Computed values

Experiment gives unstrained ZnAl2O4 (Fd-3m) a volume of 9.46 Å³/atom (diffraction). Calculations on ZnAl2O4 spinel in Fd-3m (-3% biaxial strain in the (110) plane) with MS-PBEl yield a volume of 9.3 Å³ per atom.
Calculations on AuBaNaSe2 in P2/c, #13 with r2SCAN meta-GGA yield a lowest optical phonon at the zone centre (negative if imaginary) of 39.73 cm⁻¹, a mean electronic relative permittivity of 5.076 and a long-wavelength refractive index (mean over directions) of 2.253.